Experiment gives GeO2 (P42/mnm) a volume of 9.20 Å³/atom (diffraction). PET-OMat-S (machine-learned potential) predicts that argutite (GeO2) has an atomic volume of 9.8 Å³/atom.
PBE+D3(BJ) gives Mo1 Nb1 S6 W1 [#8] (+2% equibiaxial strain in (100)) an atomic volume of 17.9 Å³/atom.